WC predicts that rhombohedral Bi₂AlFeO₆ (space group R3) (uniaxial [0001] strain of +3%) (remark: not the ground state) has a magnetic moment of 0.50 Bohr magnetons per atom.
RPBE gives a nanosheet of Ni₂PClBr₂ (-3% in-plane uniaxial strain perpendicular to the shortest lattice vector) a magnetic moment of 0.19 Bohr magnetons per atom.
PBE predicts that Rb3CoSi4 (space group Pmmn) has a magnetic moment of 0.17 Bohr magnetons per atom.
LDA gives CsNiCl3 (space group R-3m) a magnetic moment of 0.13 Bohr magnetons per atom.
PBEsol predicts that tetragonal MnP₄ (space group I4/mmm) (optimized from an Immm cell) (remark: not the ground state) has a magnetic moment of 0.30 Bohr magnetons per atom.
PBEsol gives hcp Ni a magnetic moment of 0.64 Bohr magnetons per atom. In experiments on Ni (fcc, Fm-3m), the saturation moment per atom is 0.606 μB (0 K).
PBEsol gives a nanosheet of CrTe₂ (+0.8% uniaxial strain along the shortest lattice vector) a magnetic moment of 0.79 Bohr magnetons per atom.
r2SCAN+rVV10 predicts that TiVO4 (space group Cmmm) has a magnetic moment of 0.17 Bohr magnetons per atom.
PBE predicts that tetragonal LaMn₂Ge₂ (space group I4/mmm) has a magnetic moment of 0.82 Bohr magnetons per atom. As measured, it has a net moment of 0.624 μB/atom (roughly, the net moment of a noncollinear order, at 10 K, by SQUID magnetometry, on a single crystal).
PBEsol gives monoclinic Fe₂PtNi₂ (space group Cm) (+3% (001) biaxial strain) a magnetic moment of 1.40 Bohr magnetons per atom.
PBEsol predicts that orthorhombic MnPtTe₂ (space group Imm2) (+1.2% (001) biaxial strain) has a magnetic moment of 0.88 Bohr magnetons per atom.
SCAN predicts that rhombohedral CdMnSe₂ (space group R3m) has a magnetic moment of 1.25 Bohr magnetons per atom.
LDA+U predicts that rhombohedral BiFeO₃ (pressure: 15 GPa) has a magnetic moment of 0.00 Bohr magnetons per atom. When BiFeO3 (perovskite) is measured, the saturation moment per atom is 0.01 μB (in a saturating field, 5 K, weak ferromagnetism of canted antiferromagnet, epitaxial film, SQUID magnetometry).
optB86b-vdW predicts that perovskite-type Mn₄C (space group Pm-3m) (-2% (111) biaxial strain) (remark: doubtful) has a magnetic moment of 0.04 Bohr magnetons per atom.
r2SCAN gives orthorhombic CaCr₂Nb₂O₉ (space group Aea2) a magnetic moment of 0.43 Bohr magnetons per atom.
PBE gives tetragonal MnFe₂CoNi₈ (space group P4/mmm) (uniaxial [001] strain of -3%) a magnetic moment of 1.31 Bohr magnetons per atom.